Simulation summary

Calculations on ordered HTa0.5Nb0.5O3 (R-3, no. 148) with DFT-LDA yield a volume per atom of 8.7 Å³ per atom. With r2SCAN+rVV10, we obtain for SnGe2Sb2Se6 (R3m, no. 160) a ΔHf of -0.24 eV per atom. With DFT (PBE), we obtain for wurtzite MgTe (+1% (0001) biaxial strain, out-of-plane dimension fixed) an effective mass of electrons of 0.17 m_0. Calculations on cubic K2SiF6 (Fm-3m) (+0.8% uniaxial strain along [001]) with PBE+D3 yield a volume per atom of 15.0 Å³ per atom. Experiment gives unstrained K2SiF6 (Fm-3m) a volume of 14.95 Å³/atom (298 K, diffraction). Calculations on NbZrTi2O8 (niobium zirconium titanium oxide) (I-4m2, no. 119) with AM05 yield a net magnetic moment μ of 0.02 μB/atom. Calculations on intermetallic ThAl (Cmcm, no. 63) (uniaxial strain ∥ [100]: +2.4%) with r2SCAN meta-GGA yield a lowest ω_opt(Γ) (< 0 if imaginary) of 81.20 cm-1. Calculations on Cs2PdAs2 (cesium palladium arsenide) (Cmcm, no. 63) with DFT (PBEsol) (remark: without LO-TO splitting) yield a highest Γ-point phonon frequency of 283 cm-1. Calculations on PbCdSSe (R3m) with DFT (PBE) (remark: doubtful) yield a one-third of the trace of the high-frequency dielectric tensor of 8.516 and a zero-frequency electronic refractive index (directional average) of 2.918. With DFT-LDA, we obtain for GaS (R-3m) (+1.2% biaxial strain in the (0001) plane) (remark: without LO-TO splitting) a highest Γ-point phonon frequency of 357 cm-1. As measured, GaS (3R rhombohedral R-3m) has a highest zone-centre phonon of 362 cm⁻¹ (film, Raman). With r2SCAN+D4, we obtain for Bi2Te (bismuth telluride) (P-3m1, no. 164) a calculated band gap of 0.00 eV. Calculations on a two-dimensional crystal of ordered W0.5Mo0.5S2 (uniaxial strain of +3.2% parallel to the shortest primitive vector) with HSE06@PBE yield an ionization potential of 6.03 eV. With DFT-LDA, we obtain for Pb2ZrSnO6 (lead zirconium tin oxide) (P4/mmm, no. 123) a volume per atom of 13.5 Å³ per atom. Calculations on Bi2RuAlO6 (bismuth ruthenium aluminum oxide) (R-3, no. 148) with PET-OMat-S (machine-learned potential) yield an isotropic shear modulus μ (Hill approximation) of 60.38 GPa, a modulus of elasticity (Hill average) of 157.0 GPa, a ν_VRH of 0.300, a polycrystalline longitudinal sound velocity of 4.865 km s⁻¹, a polycrystalline transverse sound velocity of 2.599 km s⁻¹ and a θD from elastic constants of 378.3 K. With DFT (PBEsol), we obtain for Hf2Zr2C3N (R3m, no. 160) (uniaxial strain ∥ [0001]: +2%) a unit-cell parameter a of 3.252 Å, a cell length c of 32.57 Å, a density ρ of 9.844 g/cm³, a mean distance to the closest neighbouring atom of 2.288 Å, a shortest center-to-vertex distance in the Zr coordination polyhedron of 2.276 Å and a maximum first-shell Zr–neighbour separation r_max of 2.358 Å. With DFT (PBEsol), we obtain for PdNiSi2 (palladium nickel silicide) (P4mm, no. 99) (1.5 GPa) a unit-cell parameter a of 3.210 Å, a cell length c of 4.890 Å, a density ρ of 7.295 g/cm³, a mean distance to the closest neighbouring atom of 2.356 Å, a shortest center-to-vertex distance in the Ni coordination polyhedron of 2.306 Å and a maximum first-shell Ni–neighbour separation r_max of 2.775 Å. Calculations on Y2Co2O3S3 (P-4m2, no. 115) with rSCAN yield a net magnetic moment μ of 0.20 μB/atom.